Computed values

PbSb2O6-type calcium metaantimonate, -4.5% biaxial strain in the (0001) plane; PET-OMat-S+D3(BJ) (machine-learned potential); volume per atom 12.9 Å³ per atom; vs experiment: unstrained CaSb2O6 (P-31m): volume = 13.27 Å³/atom (294 K, diffraction)
orthorhombic Pb<sub>3</sub>GeS<sub>3</sub>Se [Pmmm, No. 47]; PET-OMAD-S (machine-learned potential); volume per atom 24.8 Å³ per atom
cubic FeRhCoSi [F-43m, No. 216], -1% uniaxial strain along [001]; r2SCAN; volume per atom 12.1 Å³ per atom
orthorhombic Cr<sub>3</sub>Pd<sub>2</sub> [Fmmm, No. 69]; MACE-MPA-0 (machine-learned potential) (remark: doubtful: it relaxed to a cell whose proportions differ from the given one's by over 8%); volume per atom 13.7 Å³ per atom